Calculated properties

compound & symmetry & case & functional & remark & result & expt. \\
\hline
antiperovskite Ca$_3$SnO & - & - & HSE06 & - & lattice constant a 4.832 Å; density 3.752 g/cm³; mean distance to the nearest neighbour 2.616 Å; shortest distance from Sn to its first shell of neighbours 3.417 Å; longest distance from Sn to its first shell of neighbours 3.417 Å & a = 4.834 Å (diffraction) \\
Sr2PdAl & R3m & - & r²SCAN & - & lattice constant a 4.381 Å; lattice constant c 25.00 Å; density 3.700 g/cm³; mean distance to the nearest neighbour 2.934 Å & - \\
Ga$_4$Te$_2$SeS & Pm & -1% uniaxial strain parallel to [010] & HSE06+D3 & - & lattice constant a 6.708 Å; lattice constant b 3.861 Å; lattice constant c 8.601 Å; density 4.924 g/cm³; mean distance to the nearest neighbour 2.460 Å; shortest distance from S to its first shell of neighbours 2.345 Å & - \\
Li2WF6 & P312 & - & r²SCAN & - & lattice constant a 5.235 Å; lattice constant c 4.101 Å; density 5.319 g/cm³; mean distance to the nearest neighbour 1.991 Å & - \\
Cd$_2$Sn$_2$HgTe$_5$ (cadmium tin mercury telluride) & Cm & - & GGA-PBEsol & - & lattice constant a 13.63 Å; lattice constant b 6.095 Å; lattice constant c 9.647 Å; density 7.608 g/cm³; mean distance to the nearest neighbour 3.010 Å; β of the conventional cell 134.9 ° & - \\
BiInF6 & R-3 & - & r²SCAN & - & lattice constant a 5.416 Å; lattice constant c 15.56 Å; density 5.517 g/cm³; mean distance to the nearest neighbour 2.109 Å & - \\
Gd2S3-type Y2O3 & Pnma & -1% uniaxial strain along [010] & HSE06 & - & lattice constant a 5.964 Å; lattice constant b 3.271 Å; lattice constant c 12.97 Å; density 5.928 g/cm³; mean distance to the nearest neighbour 2.251 Å; shortest distance from O to its first shell of neighbours 2.205 Å & unstrained Y2O3 (Ia-3): density 5.031 g/cm³ (theoretical density of full-dense solid) \\
C$_{14}$H$_{18}$Br$_2$N$_2$Pd & P-1 & under an applied pressure of 6 GPa & r2SCAN+D3(BJ) & - & lattice constant a 6.497 Å; lattice constant b 7.378 Å; lattice constant c 7.695 Å; density 2.687 g/cm³; mean distance to the nearest neighbour 1.223 Å; shortest distance from C to its first shell of neighbours 1.077 Å & C14H18Br2N2Pd (P-1): a = 7.746, b = 7.879, c = 7.913 Å (single crystal, 100 K, single-crystal X-ray diffraction, on the paper's own axes) \\
Fe$_5$PtCoNi$_3$ intermetallic & P4mm & (001) in-plane biaxial strain of -1.6% & GGA-PBEsol & - & lattice constant a 2.516 Å; lattice constant c 17.75 Å; density 10.48 g/cm³; mean distance to the nearest neighbour 2.478 Å; shortest distance from Fe to its first shell of neighbours 2.458 Å; longest distance from Fe to its first shell of neighbours 2.662 Å & - \\
Cu$_4$O$_3$ (copper oxide) & I4$_1$/amd & (110) in-plane biaxial strain of -2.4% & r²SCAN & - & lattice constant a 5.862 Å; lattice constant c 9.609 Å; density 6.092 g/cm³; mean distance to the nearest neighbour 1.850 Å; shortest distance from Cu to its first shell of neighbours 1.816 Å; longest distance from Cu to its first shell of neighbours 1.979 Å & unstrained Cu4O3 (I41/amd): a = 5.837, c = 9.932 Å; unstrained Cu4O3 (paramelaconite, tetragonal, I41/amd): density 6.04 g/cm³ \\
Fe$_3$CoMn$_2$ intermetallic & C2/m & (001) in-plane biaxial strain of -0.8% & GGA-PBEsol & doubtful & lattice constant a 7.732 Å; lattice constant b 3.407 Å; lattice constant c 4.919 Å; density 9.089 g/cm³; mean distance to the nearest neighbour 2.416 Å; shortest distance from Fe to its first shell of neighbours 2.421 Å & - \\
ordered Si$_{2.5}$Ge$_{1.5}$C & Cm & under an applied pressure of 6 GPa & r²SCAN & - & lattice constant a 11.84 Å; lattice constant b 3.505 Å; lattice constant c 8.723 Å; density 4.045 g/cm³; mean distance to the nearest neighbour 2.011 Å; shortest distance from Si to its first shell of neighbours 1.889 Å & - \\
RuCo$_3$Ag intermetallic & R3m & under an applied pressure of 2 GPa & r²SCAN & - & lattice constant a 2.625 Å; lattice constant c 32.16 Å; density 10.01 g/cm³; mean distance to the nearest neighbour 2.509 Å; shortest distance from Co to its first shell of neighbours 2.433 Å; longest distance from Co to its first shell of neighbours 2.753 Å & - \\
VFeNi$_2$ intermetallic & P4/mmm & (001) in-plane biaxial strain of +1% & GGA-PBEsol & doubtful & lattice constant a 3.487 Å; lattice constant c 3.617 Å; density 8.463 g/cm³; mean distance to the nearest neighbour 2.466 Å; shortest distance from V to its first shell of neighbours 2.466 Å; longest distance from V to its first shell of neighbours 2.512 Å & - \\
WO$_2$F$_2$ & Cmcm & - & r2SCAN+rVV10 & - & lattice constant a 5.438 Å; lattice constant b 5.472 Å; lattice constant c 8.299 Å; density 6.827 g/cm³ & - \\
Ti3Co5 & Cmmm & -0.5% uniaxial strain along [001] & GGA-PBEsol & - & lattice constant a 6.428 Å; lattice constant b 7.634 Å; lattice constant c 3.842 Å; density 7.720 g/cm³; mean distance to the nearest neighbour 2.433 Å; shortest distance from Co to its first shell of neighbours 2.377 Å & - \\
In$_4$AlN$_4$As & R3m & - & r²SCAN & - & lattice constant a 3.554 Å; lattice constant c 45.45 Å; density 6.185 g/cm³; mean distance to the nearest neighbour 2.132 Å; shortest distance from Al to its first shell of neighbours 1.865 Å; longest distance from Al to its first shell of neighbours 2.113 Å & - \\
Sr2CaGa2P4 & P1 & - & r²SCAN & - & lattice constant a 6.591 Å; lattice constant b 8.215 Å; lattice constant c 8.257 Å; density 3.667 g/cm³; mean distance to the nearest neighbour 2.575 Å; shortest distance from Ga to its first shell of neighbours 2.359 Å & - \\
Zr2HfS2Se4 & P3m1 & -0.75% biaxial strain in the (0001) plane & r2SCAN+rVV10 & - & lattice constant a 3.708 Å; lattice constant c 18.34 Å; density 5.634 g/cm³; mean distance to the nearest neighbour 2.622 Å; shortest distance from Hf to its first shell of neighbours 2.544 Å; longest distance from Hf to its first shell of neighbours 2.670 Å & - \\
rhombohedral LaAlO$_3$ & - & - & r²SCAN & - & lattice constant a 5.364 Å; lattice constant c 13.10 Å; density 6.530 g/cm³; mean distance to the nearest neighbour 2.025 Å; shortest distance from La to its first shell of neighbours 2.521 Å; longest distance from La to its first shell of neighbours 2.843 Å & a = 3.788 Å (pseudocubic, single crystal, pseudocubic cell), density 6.51 g/cm³ (rhombohedral perovskite) \\
Pb2HfSnO6 & P4/mmm & - & r²SCAN & - & lattice constant a 4.110 Å; lattice constant c 8.159 Å; density 9.729 g/cm³; mean distance to the nearest neighbour 2.211 Å & - \\
Ti$_2$Mo$_2$SSe$_7$ & P3m1 & - & r2SCAN+D3(BJ) & - & lattice constant a 3.367 Å; lattice constant c 25.51 Å; density 5.784 g/cm³; mean distance to the nearest neighbour 2.522 Å & - \\
ZrI$_2$ (zirconium iodide) & R3m & - & r2SCAN+D3(BJ) & - & lattice constant a 3.801 Å; lattice constant c 22.24 Å; density 6.178 g/cm³; mean distance to the nearest neighbour 2.929 Å; shortest distance from Zr to another atom 2.929 Å & - \\
HfS & I41md & - & r²SCAN & - & lattice constant a 3.392 Å; lattice constant c 11.83 Å; density 10.28 g/cm³; mean distance to the nearest neighbour 2.593 Å & - \\